Simulation summary

Q: What does PET-OMat-S (machine-learned potential) give for a neutral germanium monovacancy (V_{Ge}) in Mg2GeSiO6 (R3) (40-atom supercell, elemental reference states)?
A: The formation energy is 9.89 eV.

Q: What does HSEsol give for a sheet of 4H-SnS2 (P63mc) (3 layers)?
A: The calculated E_gap is 2.08 eV.
In experiments on bulk SnS2 (4-layer polytype, P63mc), the band gap is 2.22 eV (optical absorption).

Task: estimate the DFT-PBEsol result for a neutral tin-on-germanium antisite (Sn_{Ge}) (site 1 of 2) in SnGe3O8 (Cmmm) (24 atoms per supercell).
Answer: mean outward relaxation of the nearest neighbours around the defect 0.099 angstrom and maximum displacement of a host atom from its unrelaxed position 0.123 angstrom

Q: What does PBE+D3 give for Cd2SSe (P4/mmm) (remark: doubtful)?
A: The density of states N(E) averaged over approximately E_F ± 0.4 eV is 0.109 states/eV per atom.

Task: estimate the PBE+D3(BJ) result for SnGe3S8 (I-42m) (remark: doubtful).
Answer: total (electronic + ionic) dielectric constant 10.1

Task: estimate the revTPSS result for IrCo6 (R-3).
Answer: calculated E_gap 0.00 eV

Task: estimate the DFT-PBEsol result for YTaO4 (P2_1).
Answer: E_f -3.30 eV per atom
As measured, YTaO4 (M' monoclinic, P2/c) has a formation enthalpy of -2067 kJ/mol (powder, 298 K, oxide melt solution calorimetry with literature oxide enthalpies).

Q: What does revPBE give for the K2S3(100) surface (Cmc2_1) (thickness t = 14.3 Å)?
A: The CBM depth below vacuum is 3.15 eV.